LAK run on W3MoO12 (P4/mmm) (remark: doubtful: it includes the strain energy of another functional's geometry) finished: ΔH_f = -2.26 eV/atom
MACE-MPA-0 (machine-learned potential) run on CdHgZnSe3 (Imm2) finished: incompressibility = 45 GPa
WC run on InSn (P63/mmc) (remark: doubtful) finished: average v_F = 10.79 10⁵ m/s
SCAN run on cubic LaFeTe3 (Pm-3m) finished: net magnetization = 0.64 Bohr magnetons per atom
GGA-PBE run on trigonal Se finished: density = 4.442 g/cm3, ⟨d_NN⟩ = 2.403 angstrom, c-axis length = 5.046 angstrom, mean distance between the selenium site and the 2 closest atoms = 2.403 angstrom [experimental value: density 4.82 g/cm³ (grey, 293 K), a = 4.36, c = 4.96 Å (γ)]
MACE-MPA-0+D3(BJ) (machine-learned potential) run on rhombohedral BiSb3SeTe5 (R3m) finished: frequency of the lowest Γ-point optical mode (negative values denote imaginary frequencies) = 23.13 cm⁻¹
PBE+U run on orthorhombic KGdAsP (P2_12_12_1) finished: largest local spin magnetic moment μ_spin = 6.910 μ_B
r2SCAN meta-GGA run on perovskite CsCdF3, +3% biaxial strain in the (111) plane finished: strain energy per atom = 8.497 meV/atom, mean biaxial stress (tension positive) = 2.684 GPa
GGA-PBEsol run on cubic Ba2ZrSnO6 (Fm-3m), +3.6% shear strain between [001] and [110] finished: mean electronic dielectric constant ε_∞ = 4.687, directionally averaged long-wavelength refractive index = 2.165, frequency of the lowest Γ-point optical mode (negative values denote imaginary frequencies) = -35.59 cm⁻¹
PBEsol0 run on 2H-SnS2 (P-3m1) finished: theoretical smallest direct gap = 3.092 eV [experimental value: smallest direct gap 2.88 eV (CdI2 type, single crystal, forbidden direct transitions, optical absorption)]
AM05 run on ZrPb2O6 (C222), at 1.5 GPa finished: theoretical smallest direct gap = 1.804 eV
GGA-PBEsol run on monoclinic Y2TaNbO8 (C2), -2.25% biaxial strain in the (100) plane, other dimensions held finished: strain energy per atom = 16.37 meV/atom, mean biaxial stress (tension positive) = -9.682 GPa
r2SCAN meta-GGA run on cubic NiGeAs (F-43m) finished: density of states N(E) averaged over approximately E_F ± 0.2 eV = 0.537 states/eV per atom, average v_F = 6.598 10⁵ m/s
PET-OMAD-S (machine-learned potential) run on CdZnSSe (P3m1) (remark: without LO-TO splitting) finished: ω_max(Γ) = 317 cm⁻¹
HSE06@PBE run on BiSbSeTe2, atomically thin sheet, +1.5% biaxial strain in its plane (remark: doubtful) finished: ionization potential (IP) = 5.31 eV
GGA-PBEsol run on GdB6 (Pm-3m) finished: largest local spin magnetic moment μ_spin = 6.611 μ_B [experimental value: ordered moment 6.9 μB (for Gd, by neutron diffraction)]
PET-OMat-S (machine-learned potential) run on cubic CoAuCuIn (F-43m) finished: cell volume per atom = 15.2 Å3/atom
HSE06 hybrid DFT run on tetragonal Mg2SSe (P-4m2) finished: theoretical VBM–CBM gap = 3.86 eV
rev-vdW-DF2 run on tetragonal AuAlTeSe (P4/nmm), -1.5% biaxial strain in the (001) plane finished: length of lattice vector a = 3.767 angstrom, c-axis length = 13.08 angstrom, density = 7.704 g/cm3, ⟨d_NN⟩ = 2.613 angstrom, shortest bond length from Au to its first coordination sphere = 2.664 angstrom, first-shell Au bond distance (max.) = 2.664 angstrom
GGA-PBE run on CrSiTe3, atomically thin sheet finished: largest local spin magnetic moment μ_spin = 3.066 μ_B
GGA-PBE run on SnGeO4 (Pmn21) finished: cell volume per atom = 11.2 Å3/atom
DFT-LDA run on Cr2SbTe (P-6m2), +1.2% biaxial strain in the (0001) plane finished: net magnetization = 1.63 Bohr magnetons per atom
revPBE run on CsCl-type RuGa finished: cell volume per atom = 14.1 Å3/atom [experimental value: volume 13.64 Å³/atom (diffraction)]
GGA-PBEsol run on A-type Y2O3 finished: total-energy difference E − E_Ia-3 = 48.03 meV/atom
r2SCAN meta-GGA run on rhombohedral Pb3AsPO8 (R3m), at 8 GPa (remark: doubtful) finished: direction-averaged hole mass m_h (harmonic mean) = 1.431 m0
HSE06 hybrid DFT run on HfTiS4, sheet, +2% biaxial strain in its plane finished: theoretical VBM–CBM gap = 1.46 eV
r2SCAN meta-GGA run on rock-salt ZrN (Fm-3m), +1.2% biaxial strain in the (001) plane (remark: without LO-TO splitting) finished: ω_max(Γ) = 498 cm⁻¹
GGA-PBEsol run on orthorhombic InBPSb (Pmm2) finished: frequency of the lowest Γ-point optical mode (negative values denote imaginary frequencies) = 51.47 cm⁻¹
rVV10 run on cubic NaOsCa2O6 (Fm-3m) finished: ΔH_f = -2.02 eV/atom
r2SCAN meta-GGA run on delafossite CuTaN2, -3% uniaxial strain along [1-100], other dimensions held (remark: doubtful) finished: average electron effective mass = 0.31 m0
GGA-PBEsol run on Ta3VC4 (Pmmm), on the lattice of Ta3NbC4 finished: theoretical VBM–CBM gap = 0.00 eV
MACE-MPA-0 (machine-learned potential) run on hexagonal Nb2GeAs (P6_3/mmc) (remark: doubtful: it relaxed to a cell whose proportions differ from the given one's by over 8%; without LO-TO splitting) finished: ω_max(Γ) = 240 cm⁻¹